First-principles data

1. TaMo7 [C2/m]: EAM (force field) volume 15.9 Å³/atom
2. tetragonal ZrAl$_{3}$, external pressure of 2 GPa: EAM (force field) volume 17.9 Å³/atom; vs experiment: ZrAl3 (I4/mmm) at ambient pressure: volume 17.26 Å³/atom (diffraction)
3. HgS [P6$_{3}$mc, #186], +1% uniaxial strain parallel to [11-20]: SevenNet-l3i5 (machine-learned potential) volume 27.2 Å³/atom; vs experiment: unstrained HgS (F-43m): volume 25.05 Å³/atom (diffraction)
4. LiCrO2 [C2/m]: SevenNet-l3i5 (machine-learned potential) (remark: doubtful) volume 9.2 Å³/atom; vs experiment: LiCrO2 (R-3m): volume 8.76 Å³/atom (diffraction)
5. YScInN3 [I4mm]: GGA-PBEsol volume 12.7 Å³/atom
6. In2GaAlN4 [P3m1], +0.5% biaxial strain in the (0001) plane: PET-MAD-S 1.6 (machine-learned potential) volume 13.3 Å³/atom
7. VFeIrGe [F-43m, #216]: GGA-PBE (remark: not the ground state) volume 13.3 Å³/atom
8. SnSi$_{4}$Ge$_{5}$ [R3m, #160], under biaxial strain of -1% in the (0001) plane: GFN1-xTB (tight binding) volume 23.7 Å³/atom